WRu₄ in I4/m, no. 87 by r2SCAN+rVV10 => density of electronic states g(E) within roughly 0.2 eV on either side of the Fermi level 0.958 states/eV per atom
Ba₂MnMoO₆ in Fm-3m, no. 225, at 10 GPa by DFT-r2SCAN (remark: doubtful) => density of electronic states g(E) within roughly 0.2 eV on either side of the Fermi level 0.340 states/eV per atom, near-EF spin polarization -38.94 %, maximum spin magnetic moment on a single atom 2.756 Bohr magnetons; vs measured: Ba2MnMoO6 (cubic rock-salt-ordered double perovskite, Fm-3m) at ambient pressure: ordered moment 4.04 μB (powder, for Mn, neutron diffraction)
BaPd₂Ga in R-3m, no. 166, -1.5% biaxial strain in the (0001) plane by DFT (LDA) => density of electronic states g(E) within roughly 0.2 eV on either side of the Fermi level 0.462 states/eV per atom, mean Fermi speed 5.159 10⁵ m/s
Sr2RhFeGe2 in P-4m2, on the lattice of Sr2RhFeSi2 by DFT-PBEsol => density of electronic states g(E) within roughly 0.2 eV on either side of the Fermi level 0.810 states/eV per atom, near-EF spin polarization -36.70 %, maximum spin magnetic moment on a single atom 1.054 Bohr magnetons
MgTi3C in Pm-3m, on the lattice of MgZr3C by DFT-PBEsol => density of electronic states g(E) within roughly 0.2 eV on either side of the Fermi level 0.787 states/eV per atom
Ca₃Cd₂AsP₃ in Cm, no. 8 by WC => density of electronic states g(E) within roughly 0.2 eV on either side of the Fermi level 0.102 states/eV per atom
diindium selenide (In₂Se) in P6₃/mmc, no. 194 by LDA+SOC => density of electronic states g(E) within roughly 0.2 eV on either side of the Fermi level 0.328 states/eV per atom
Cu5PdNi2 in I4/mmm by DFT-HSE06 => density of electronic states g(E) within roughly 0.2 eV on either side of the Fermi level 0.309 states/eV per atom, VRH shear modulus G 54.58 GPa, Young's modulus E in the Hill approximation 146.3 GPa, c11 197.0 GPa, c12 125.5 GPa, c13 135.8 GPa
MoPt in Pmma, +0.5% uniaxial strain along [100] by revTPSS => density of electronic states g(E) within roughly 0.2 eV on either side of the Fermi level 0.725 states/eV per atom, mean Fermi speed 3.748 10⁵ m/s
MnFe2Pt2Pd in P4/mmm by DFT-r2SCAN => density of electronic states g(E) within roughly 0.2 eV on either side of the Fermi level 0.611 states/eV per atom, near-EF spin polarization -54.22 %, maximum spin magnetic moment on a single atom 4.000 Bohr magnetons
NiAs-type aluminium arsenide in P6₃/mmc, no. 194, -2% uniaxial strain along [0001] by LDA+SOC => density of electronic states g(E) within roughly 0.2 eV on either side of the Fermi level 0.161 states/eV per atom, mean Fermi speed 7.496 10⁵ m/s
CrMoN₂ in P4/mmm, no. 123, at 6 GPa by DFT-r2SCAN (remark: doubtful) => density of electronic states g(E) within roughly 0.2 eV on either side of the Fermi level 0.477 states/eV per atom, mean Fermi speed 4.610 10⁵ m/s, near-EF spin polarization -14.96 %, maximum spin magnetic moment on a single atom 2.648 Bohr magnetons
TiNbGe2Si2 in C2, -2.4% uniaxial strain along [010], other dimensions held by DFT-r2SCAN => density of electronic states g(E) within roughly 0.2 eV on either side of the Fermi level 0.257 states/eV per atom, E_strained − E_unstrained 8.249 meV atom⁻¹, uniaxial stress (tension positive) -7.302 GPa
BaRuN₃ in Cmcm, no. 63 by OFR2 => density of electronic states g(E) within roughly 0.2 eV on either side of the Fermi level 0.331 states/eV per atom, total-energy difference E − E_Pmc21 -60.54 meV atom⁻¹
Ca₃Mg₃In₂Ga in P-62m, no. 189 by DFT-PBEsol (remark: doubtful) => density of electronic states g(E) within roughly 0.2 eV on either side of the Fermi level 0.527 states/eV per atom
Ta₃W in Immm, no. 71, +1.8% shear strain between [100] and [010] by r2SCAN+rVV10+SOC => density of electronic states g(E) within roughly 0.2 eV on either side of the Fermi level 0.908 states/eV per atom, mean Fermi speed 4.872 10⁵ m/s
Ni5Ge in C2/m by BEEF-vdW => density of electronic states g(E) within roughly 0.2 eV on either side of the Fermi level 1.244 states/eV per atom, near-EF spin polarization -32.39 %, maximum spin magnetic moment on a single atom 0.225 Bohr magnetons
Pb2HgSe3 in Immm by BLYP => density of electronic states g(E) within roughly 0.2 eV on either side of the Fermi level 0.155 states/eV per atom
UNi₂P₂ in I4/mmm, no. 139, +2.25% uniaxial strain along [110] by DFT-r2SCAN => density of electronic states g(E) within roughly 0.2 eV on either side of the Fermi level 0.651 states/eV per atom, near-EF spin polarization 41.21 %, maximum spin magnetic moment on a single atom 2.194 Bohr magnetons
LaMnIn₅ in P4/mmm, no. 123, -0.5% biaxial strain in the (100) plane by WC => density of electronic states g(E) within roughly 0.2 eV on either side of the Fermi level 0.600 states/eV per atom, near-EF spin polarization -26.55 %, maximum spin magnetic moment on a single atom 2.989 Bohr magnetons
Y3NiZn2Al3 in P-62m, +1% uniaxial strain along [0001] by vdW-DF2 => density of electronic states g(E) within roughly 0.2 eV on either side of the Fermi level 0.731 states/eV per atom, E_strained − E_unstrained 0.269 meV atom⁻¹, uniaxial stress (tension positive) 0.374 GPa
YAu in Cmcm by DFT-r2SCAN => density of electronic states g(E) within roughly 0.2 eV on either side of the Fermi level 0.697 states/eV per atom, mean Fermi speed 3.859 10⁵ m/s
PbHgTe₂ in P4/mmm, no. 123 by BEEF-vdW => density of electronic states g(E) within roughly 0.2 eV on either side of the Fermi level 0.561 states/eV per atom
Ta₄N₅ in I4/m, no. 87, -3% uniaxial strain along [100] by DFT-r2SCAN => density of electronic states g(E) within roughly 0.2 eV on either side of the Fermi level 0.156 states/eV per atom, E_strained − E_unstrained 17.41 meV atom⁻¹, uniaxial stress (tension positive) -16.88 GPa
IrNi₃Si₂ in P-6m2, no. 187 by DFT-r2SCAN => density of electronic states g(E) within roughly 0.2 eV on either side of the Fermi level 0.547 states/eV per atom
6R-tantalum(IV) selenide by BEEF-vdW => density of electronic states g(E) within roughly 0.2 eV on either side of the Fermi level 0.632 states/eV per atom
Sc₂MnIr₃ in P-3m1, no. 164 by rVV10+SOC => density of electronic states g(E) within roughly 0.2 eV on either side of the Fermi level 0.413 states/eV per atom, maximum spin magnetic moment on a single atom 3.578 Bohr magnetons, largest orbital moment magnitude on any atom 0.064 Bohr magnetons
Pd2Ge in P4/nmm by LAK => density of electronic states g(E) within roughly 0.2 eV on either side of the Fermi level 0.165 states/eV per atom
HfCoGa2 in Cmcm, -1% biaxial strain in the (100) plane by vdW-DF => density of electronic states g(E) within roughly 0.2 eV on either side of the Fermi level 0.463 states/eV per atom
SnSi₈C in R3m, no. 160 by DFT-PBEsol (remark: doubtful) => density of electronic states g(E) within roughly 0.2 eV on either side of the Fermi level 0.152 states/eV per atom
Sc₃Co₂Al₄ in P-6, no. 174, spins alternating (0001) planes by DFT (LDA) => density of electronic states g(E) within roughly 0.2 eV on either side of the Fermi level 0.726 states/eV per atom, near-EF spin polarization -7.65 %, maximum spin magnetic moment on a single atom 0.334 Bohr magnetons
LuPt₂Ni in P4/mmm, no. 123 by WC => density of electronic states g(E) within roughly 0.2 eV on either side of the Fermi level 0.783 states/eV per atom, mean Fermi speed 3.054 10⁵ m/s, near-EF spin polarization -29.61 %, maximum spin magnetic moment on a single atom 0.303 Bohr magnetons